Within B3LYP, malayaite (CaSnSiO₅) is found to have an enthalpy of formation of -2.7 eV per atom. CaTa4O11 (space group P6322) was studied in HSE06 hybrid DFT, where its enthalpy of formation equals -3.1 eV per atom. When ZrPd3 (P63/mmc) is measured, the formation enthalpy is -338 kJ/mol. Within MS2, D024 ZrPd₃ (space group #194) is found to have an enthalpy of formation of -0.9 eV per atom. Within r²SCAN+rVV10, sulvanite (Cu₃VS₄) is found to have an enthalpy of formation of -0.7 eV per atom. Within r²SCAN0, NaB15 (space group Imma) is found to have an enthalpy of formation of -0.1 eV per atom. inverse Heusler Fe₂CoGa was studied in PET-OMat (a learned potential that was trained on PBE), at its own relaxed structure and not DFT's, where its enthalpy of formation equals -0.1 eV per atom. Cu2ZnSiS4 (space group Pmn21) was studied in DFT (PBEsol), where its enthalpy of formation equals -0.6 eV per atom. inverse Heusler Fe₂CoSi was studied in r²SCAN0, where its enthalpy of formation equals -0.2 eV per atom. Heusler Ru₂HfSn was studied in HSE06 hybrid DFT, where its enthalpy of formation equals -0.9 eV per atom. Within PBE+D3, ThCr2Si2-type LaPd₂As₂ is found to have an enthalpy of formation of -0.9 eV per atom. In the lab, AgInTe2 (I-42d) shows a formation enthalpy of -0.298 eV per atom (at 298 K, by electromotive force measurements). Within r²SCAN+D4, chalcopyrite silver indium telluride is found to have an enthalpy of formation of -0.3 eV per atom. Pb₃Bi(PO₄)₃ (space group #9) was studied in RPBE, where its enthalpy of formation equals -1.8 eV per atom. As measured, MgO (Fm-3m) has a formation enthalpy of -601.7 kJ/mol (298 K, Kubaschewski thermochemical tables). Within optB86b-vdW, MgO (space group Fm-3m) is found to have an enthalpy of formation of -2.9 eV per atom. Within RPBE, KCu₃S₂ (space group #12) is found to have an enthalpy of formation of -0.4 eV per atom. When Co2SiO4 (Pnma) is measured, the formation enthalpy is -1398.7 kJ/mol, or -2.0709 eV/atom (orthorhombic, 298 K). Within rVV10, cobalt orthosilicate (space group #62) is found to have an enthalpy of formation of -1.7 eV per atom. In the lab, NbBr5 (phase not stated) shows a formation enthalpy of -556.4 kJ/mol (298 K). NbBr5 (space group P-1) was studied in PBE0, where its enthalpy of formation equals -1.0 eV per atom. Within SCAN, L12 HfRh₃ is found to have an enthalpy of formation of -0.8 eV per atom. Within PBE+D3, B2 ScCu (space group Pm-3m) is found to have an enthalpy of formation of -0.3 eV per atom. Measurements on MgCO3 (R-3c) find a formation enthalpy of -1095.8 kJ/mol, or -2.2714 eV/atom (magnesite, 298.15 K). calcite-type magnesium carbonate was studied in r2SCAN meta-GGA, where its enthalpy of formation equals -2.2 eV per atom. tetraindium triselenide (space group #58) was studied in RPBE, where its enthalpy of formation equals -0.4 eV per atom. Within vdW-DF-cx, C15 YFe2 (space group Fd-3m) is found to have an enthalpy of formation of -0.1 eV per atom. In the lab, SnO (P4/nmm) shows a formation enthalpy of -286 kJ/mol (298 K). alpha-tin monoxide (space group #129) was studied in vdW-DF-cx, where its enthalpy of formation equals -1.4 eV per atom. Within PET-OMATPES (a learned potential that was trained on r²SCAN), at its own relaxed structure and not DFT's, C15 LaRu₂ (space group #227) is found to have an enthalpy of formation of -0.1 eV per atom. Experimentally, ZrSi2 (Cmcm) has a formation enthalpy of -159 kJ/mol (C49, 298 K). zirconium disilicide (space group #63) was studied in r²SCAN0, where its enthalpy of formation equals -0.7 eV per atom. When SrCN2 (phase not stated) is measured, the formation enthalpy is -72.5 kcal/mol (298 K). β-strontium cyanamide was studied in r²SCAN+D4, where its enthalpy of formation equals -1.0 eV per atom. Fe2P-type Pt₂Ge was studied in r²SCAN+rVV10, corrected for spin-orbit coupling, where its enthalpy of formation equals -0.3 eV per atom. LiBa4Ga5Se12 (space group P-421c) was studied in optB86b-vdW, where its enthalpy of formation equals -1.3 eV per atom. Within optB86b-vdW, lacunar spinel GaNb₄S₈ is found to have an enthalpy of formation of -1.1 eV per atom. Tl₂Hg₃Te₄ (space group #15) was studied in r²SCAN-L, where its enthalpy of formation equals -0.2 eV per atom. When Cu2ZnSnS4 (I-4) is measured, the formation enthalpy is -467.6 kJ/mol. Within HSEsol, kesterite-type CZTS is found to have an enthalpy of formation of -0.6 eV per atom. When InBr (Cmcm) is measured, the formation enthalpy is -41.9 kcal/mol, or -0.908 eV/atom (298 K). InBr (space group Cmcm) was studied in DFT (PBE), where its enthalpy of formation equals -0.7 eV per atom. In experiments on CdSnP2 (I-42d), the formation enthalpy is -89.8 kJ/mol. chalcopyrite cadmium tin phosphide was studied in r²SCANh, where its enthalpy of formation equals -0.2 eV per atom.